## C9H15N3O6S (space group P-1, No. 2)
r2SCAN+rVV10 results
volume per atom: 9 A^3/atom

## CuMgLa (space group C2/m, No. 12)
r²SCAN results
volume per atom: 25 A^3/atom

## Pd6CaGe4 (space group P-6m2, No. 187)
r²SCAN results
volume per atom: 16 A^3/atom

## GdFe3B4O12 (space group R32, No. 155)
r2SCAN+U results
volume per atom: 10 A^3/atom
experiment: volume = 9.87 Å³/atom (297 K, diffraction)

## Li3NpS3 (space group R-3)
r²SCAN results
volume per atom: 20 A^3/atom

## Mn5Ba6OS15 (space group C222_1, No. 20)
r²SCAN results
volume per atom: 22 A^3/atom

## ZrLi2GeSe4 (space group P2/m, No. 10)
r²SCAN results
volume per atom: 21 A^3/atom

## AlSe2H (space group Pma2, No. 28)
r2SCAN+rVV10 results
volume per atom: 22 A^3/atom

## Ga2AuY (space group Cmcm, No. 63)
r²SCAN results
volume per atom: 19 A^3/atom

## TaLiK2Se4 (space group Fddd, No. 70)
r2SCAN+rVV10 results
volume per atom: 30 A^3/atom

## HfZr3S6 (space group C2/m)
r²SCAN results
volume per atom: 20 A^3/atom

## C5H6ClCrNO3 (space group Cc, No. 9)
r2SCAN+rVV10 results
volume per atom: 11 A^3/atom
experiment: volume = 11.87 Å³/atom (120 K, diffraction)

## NaUPd6 (space group P4/mmm)
r²SCAN results
volume per atom: 17 A^3/atom

## ZrAgDyS4 (space group Imma, No. 74)
r²SCAN results
volume per atom: 24 A^3/atom

## AlGaZnTe3Se (space group P1, No. 1)
r2SCAN+rVV10 results
volume per atom: 29 A^3/atom

## SnBeSb2 (space group I-42d, No. 122)
r2SCAN+rVV10 results
volume per atom: 28 A^3/atom

## PdAg6Au (space group P-6m2)
r²SCAN results
volume per atom: 17 A^3/atom

## Ru5NiSc6 (space group Immm, No. 71)
r²SCAN results
volume per atom: 16 A^3/atom

## ZnNiCoTa (space group F-43m, No. 216)
r²SCAN results
volume per atom: 13 A^3/atom

## Rh2TaGe (space group Cmcm)
r²SCAN results
volume per atom: 15 A^3/atom

## SnGa2Sr8 (space group C2/m, No. 12)
r²SCAN results
volume per atom: 39 A^3/atom

## Zn3Pt2Y3 (space group P-62m, No. 189)
r²SCAN results
volume per atom: 21 A^3/atom

## Rb4KAt5 (space group Immm)
r2SCAN+rVV10 results
volume per atom: 51 A^3/atom

## Lu2Co(SO4)2(TeO3)2 (space group P-1)
r2SCAN+U results
volume per atom: 14 A^3/atom

## PdSc3C4 (space group Immm, No. 71)
r²SCAN results
volume per atom: 12 A^3/atom

## In2PtBa6O (space group Fm-3m, No. 225)
r²SCAN results
volume per atom: 39 A^3/atom

## Zn5Cu5Sr2 (space group Pmmm, No. 47)
r²SCAN results
volume per atom: 17 A^3/atom

## Zn3NiTa2 (space group P6_3/mmc, No. 194)
r²SCAN results
volume per atom: 14 A^3/atom

## SnNiK2O4 (space group C2, No. 5)
r2SCAN+U results
volume per atom: 16 A^3/atom

## TiMn7Ca4Sr4O24 (space group Cm, No. 8)
r2SCAN+U results
volume per atom: 11 A^3/atom

## PtPd14Mn (space group Amm2, No. 38)
r²SCAN results
volume per atom: 15 A^3/atom

## PbKAsCl6 (space group P312, No. 149)
r2SCAN+rVV10 results
volume per atom: 30 A^3/atom